Computed values

* ordered Mo0.5W0.5O3 in #99: DFT (PBE) cell parameter a 5.312 Å, c lattice constant 4.095 Å, ρ 5.401 g/cm3, mean distance to the closest neighbouring atom 1.812 Å
* AuGaS2 in P-6m2: PBE+D3(BJ) ΔHf -0.17 eV per atom
* InBN2 in P-6m2, on the lattice of GaBN2: rev-vdW-DF2 electronic density of states near the Fermi level (within about 0.2 eV) 0.304 states/eV per atom, Fermi velocity averaged over the Fermi surface 2.895 10⁵ m/s
* GeSi2 in #156: PBEsol0 calculated Eg (direct) 2.420 eV
* Al2Zr4CN in #164, (0001)-plane biaxial strain: +1.2%: DFT (PBEsol) cell parameter a 3.304 Å, c lattice constant 14.22 Å, ρ 5.495 g/cm3, mean distance to the closest neighbouring atom 2.452 Å, shortest Zr nearest-neighbour distance 2.264 Å, longest center-to-vertex distance in the Zr coordination polyhedron 2.282 Å
* Hf2SrBaO6 in #225: DFT (PBE) volume 14.5 A^3/atom
* ordered Ge0.25Si0.75C in #156: DFT (PBEsol) minimum optical phonon frequency ω_min at the Γ point (imaginary modes negative) 145.2 cm⁻¹
* GaAlNAs in P3m1, +1% biaxial strain in the (0001) plane: DFT (PBE) calculated VBM–CBM gap 0.00 eV
* BiSbSeTe2, sheet, +4% biaxial strain in its plane: DFT (PBE) (remark: doubtful) ionisation energy 5.49 eV
* Mn2LiNaS4 in #25: vdW-DF2 (remark: not the ground state) net magnetization 0.99 μ_B/atom
* CdCoO3 in P4/mmm, started as P4/mmm: PW91 electronic density of states near the Fermi level (within about 0.4 eV) 0.537 states/eV per atom, spin polarization near EF -66.85 %, maximum local spin moment 1.731 Bohr magnetons
* ordered NiGe0.125Si0.875 in #8, (001)-plane biaxial strain: -0.8%: GFN1-xTB (tight binding) (remark: doubtful: it relaxed to a cell whose proportions differ from the given one's by over 8%) E_strained − E_unstrained 0.049 meV per atom, average of the two in-plane principal stresses (tension taken as positive) -0.547 GPa
* Cu3Au3Sn2 in P-6m2, -0.8% biaxial strain in the (10-10) plane: MACE-MPA-0 (machine-learned potential) E_strained − E_unstrained 0.206 meV per atom, average of the two in-plane principal stresses (tension taken as positive) -0.220 GPa
* ScLa3C in #221: PET-MAD-S 1.6 (machine-learned potential) (remark: without LO-TO splitting) ω_max(Γ) 171 cm⁻¹
* AlGa3N4 in Cm, Cm order with 42% unlike pairs: HSE06@PBE calculated VBM–CBM gap 3.74 eV [experiment: Al0.25Ga0.75N (alloy): optical gap = 4.2 eV (film, nanostructure, 10 K, approximate absorption edge, waveguide layer in GaN quantum dot heterostructure, photoluminescence excitation)]
* InAlAsBi in Pmm2: PET-OMat-S (machine-learned potential) ΔHf -0.09 eV per atom
* Au9Ag2CuIn3 in P3m1: DFT (PBE) volume 20.7 A^3/atom
* MoZrK2Se6 in #123, external pressure of 6 GPa: SCAN volume 24.9 A^3/atom
* LiAgCO3 in P1, P1 order with 50% unlike pairs: DFT (PBEsol) ΔHf -1.33 eV per atom
* ordered Si0.5Ge0.5 in #164: PET-MAD-S 1.6 (machine-learned potential) G_VRH 49.98 GPa, E_VRH 123.2 GPa, c11 148.6 GPa, c12 49.88 GPa, c13 30.16 GPa, c33 174.8 GPa
* 1T-HfSe2: HSE06 hybrid DFT calculated Eg (direct) 2.167 eV [experiment: smallest direct gap = 2.02 eV (1T, reflectivity)]
* WNbS4 in #187, (0001)-plane biaxial strain: -1.6%: rev-vdW-DF2 electronic density of states near the Fermi level (within about 0.2 eV) 0.420 states/eV per atom, E_strained − E_unstrained 8.489 meV per atom, average of the two in-plane principal stresses (tension taken as positive) -4.498 GPa
* WVO4 in #119: DFT (PBEsol) electronic density of states near the Fermi level (within about 0.2 eV) 0.341 states/eV per atom, G_VRH 124.1 GPa, E_VRH 311.3 GPa, c11 733.2 GPa, c12 100.7 GPa, c13 31.33 GPa
* GaAlAs2 in Cm, +0.8% uniaxial strain along [100]: DFT-LDA direction-averaged hole mass mh (harmonic mean) 0.137 m₀
* In4AuNi6Pd in #25, (001)-plane biaxial strain: +1.6%: DFT (PBE) cell parameter a 4.490 Å, length of lattice vector b 5.275 Å, c lattice constant 8.755 Å, ρ 8.927 g/cm3, mean distance to the closest neighbouring atom 2.569 Å, shortest Pd nearest-neighbour distance 2.530 Å
* AuSbS2 in #160: r2SCAN meta-GGA ρ 6.385 g/cm3, mean distance to the closest neighbouring atom 2.522 Å, cell parameter a 4.488 Å, c lattice constant 17.12 Å, average Au-site bond length (4 nearest neighbors) 2.639 Å
* Hg4TeO7 in #216: r2SCAN meta-GGA calculated VBM–CBM gap 0.00 eV
* TlScSe2 in #166: PET-OMat-S (machine-learned potential) minimum optical phonon frequency ω_min at the Γ point (imaginary modes negative) 41.97 cm⁻¹
* Al2In2NAs3 in #160: DFT-LDA ΔHf -0.20 eV per atom
* CdAu4K2S4 in #72: DFT (PBE) volume 26.0 A^3/atom [experiment: volume = 24.60 Å³/atom (diffraction)]
* NaLaTi2O6 in Fm-3m: r2SCAN meta-GGA volume 11.6 A^3/atom
* ordered ZnS0.2Te0.8 in #160: Stillinger-Weber (force field) (remark: without LO-TO splitting) ω_max(Γ) 399 cm⁻¹